Formula, Space group, Case, measured, Method, Remark, Result
ZrMoSi, Fmmm, "(1 1 0) face, film thickness 4.4 Å", -, PET-OMat-S (machine-learned potential), -, surface energy σ 1.85 J/m²
CoNi, Pmmn, "(0 0 1) face, film thickness 12.8 Å", -, PBEsol, -, surface energy σ 3.50 J/m²
Zn4SO3, P-43m, -, -, PBE, -, crystal density 5.061 g/cc; average distance from each atom to its closest neighbor 2.065 angstrom; a-axis length 4.821 angstrom; mean separation ⟨d⟩ between oxygen and its 4 closest neighbors 2.037 angstrom; mean separation ⟨d⟩ between sulfur and its 4 closest neighbors 2.260 angstrom
SrAl2Si2, P-3m1, "neutral native Sr interstitial (Sr_i), periodic cell with 45 atoms", -, r2SCAN, -, N(E) within ~0.4 eV of E_F 0.136 states/eV per atom
corundum-type In2O3, R-3c, -, volume = 12.61 Å³/atom (diffraction), r2SCAN, -, cell volume per atom 12.8 Å³ per atom
L12 LaPb3, Pm-3m, -, -, r2SCAN, -, Hill-averaged Poisson ratio 0.306; longitudinal sound velocity v_l (polycrystalline) 2.823 km/s; shear sound speed (polycrystalline) 1.491 km/s; Debye temperature (elastic) 159.5 K
Sr2MgB2S6, C2/m, -, -, GLLB-SC, -, calculated VBM–CBM gap 3.25 eV
ordered Ga0.8Al0.2P0.8As0.2, Imm2, "(1 0 0) face, film thickness 3.9 Å", -, PBEsol, -, average distance from each atom to its closest neighbor 2.300 angstrom; film thickness t from the outermost nuclear positions 3.209 angstrom; separation of the closest pair of atoms 2.278 angstrom
ScNbC2, R-3m, -, -, SevenNet-l3i5 (machine-learned potential), without LO-TO splitting, maximum zone-center phonon frequency (no LO-TO splitting) 651 cm⁻¹
FeB-type LaSi, Pnma, "neutral Si-site vacancy (V_Si), periodic cell with 32 atoms", -, r2SCAN, -, largest displacement of a host atom 0.123 angstrom
PtSnMoSe6, R3, "sheet, thickness of 2 layers", -, rev-vdW-DF2, "doubtful: the cells may differ in a second way, such as a distortion that only some of them made, so their differences needn't come from the stated change", average interlayer distance d 5.624 angstrom
ordered CsPbBr0.5Cl2.5, I4/mmm, -, -, r2SCAN, -, E_f -1.73 eV atom⁻¹
NaMnH4, Cmmm, "(0 1 0) face, film thickness 13.5 Å", -, PBE, doubtful: it includes the strain energy of another functional's geometry, surface energy σ 0.04 J/m²
PtPdSe2S2, P2_1/c, "(0 0 1) face, film thickness 11.3 Å", -, PBE, -, ionisation energy 4.59 eV
In3AlGa2N6, P31m, -, -, r²SCANh, -, calculated VBM–CBM gap 1.76 eV
Sc2Te3, R-3m, "sheet, 1 layer thick", -, MACE-MPA-0+D3(BJ) (machine-learned potential), -, cleaving energy 0.39 J/m²
RhPt3, Pm-3m, -, -, PBEsol, -, cell volume per atom 14.6 Å³ per atom
ordered PdTe0.75S1.25, R3, -, -, PET-OMat-S (machine-learned potential), doubtful: the cell and its end members may not have kept one structure, enthalpy of mixing ΔH_mix from the Pa-3 end members PdTe2 and PdS2 69.36 meV/atom
MgZnO2, P3m1, -, -, r2SCAN, -, E_f -2.30 eV atom⁻¹
gamma-Sn3N4, -, "substitutional In on the Sn site (In_Sn) (4-fold site), on 1 of 12 sublattice sites", "undoped Sn3N4 (γ, spinel, Fd-3m): band gap = 1.55 eV", HSEsol, -, calculated max. energy gap near E_F 1.053 eV; calculated energy of the lowest unoccupied state relative to the highest occupied state 0.000 eV; maximum atom-resolved spin moment 0.123 μ_B
Mo3GeSi5, Fmm2, "substitutional Sb on the Si site (Sb_Si) (next to 3 Ge, 5 Mo and 2 Si), on 1 of 15 sublattice sites", -, r²SCAN+SOC, doubtful: it includes the strain energy of another functional's geometry, ΔE_sub 2.30 eV
ordered Al0.75Ga0.25P0.25As0.75, Pm, -, -, PBEsol, -, cell volume per atom 22.2 Å³ per atom
aurostibite (AuSb2), -, "substitutional Pt on the Au site (Pt_Au), on 1 of 8 sublattice sites", -, LDA, -, N(E) within ~0.4 eV of E_F 0.400 states/eV per atom
HfO2, -, "(001) film, thickness ~8 Å, Zr replacing the outermost Hf atoms", -, PBE, -, electron affinity χ 2.11 eV
Mg2Sn2As3, R3m, "(11-20) surface, 8.1 Å film", -, PBEsol, -, electron affinity χ 3.72 eV
dhcp Al, P6_3/mmc, "neutral lattice vacancy (V_Al) (site 1 of 2), periodic cell with 36 atoms", -, r2SCAN, -, N(E) within ~0.4 eV of E_F 0.385 states/eV per atom
Mg2ZnO3, P-3m1, "Sn substituting for Mg, under +1.2% of biaxial strain in the (0001) plane ({111} on the underlying cubic axes), 1 in 8", -, LDA, -, a-axis length 2.998 angstrom; c 7.440 angstrom; avg. dopant–NN distance (6 neighbors) 2.285 angstrom; relative change in mean atomic volume 3.702 %
Ag, -, "(1 1 0) face, film thickness 8.5 Å", Ag (Fm-3m): mean surface energy = 1.14 J/m², EAM (force field), -, surface energy σ 0.76 J/m²
alpha-Zr, -, "(0001) face, film thickness 12.8 Å", -, PBEsol, -, N(E) within ~0.2 eV of E_F 1.253 states/eV per atom
ordered Mg0.5Zn0.5Se, P3m1, "(11-20) face, film thickness 6.2 Å", -, PBE, -, ionisation energy 5.89 eV
WSSe, R3m, "sheet, thickness of 2 layers", -, LAK, doubtful, ionisation energy 4.38 eV
Si4GeC3, P-43m, "substitutional B on the Ge site (B_Ge), on 1 of 4 sublattice sites", -, LDA, doubtful: it includes the strain energy of another functional's geometry, ΔE_sub -1.93 eV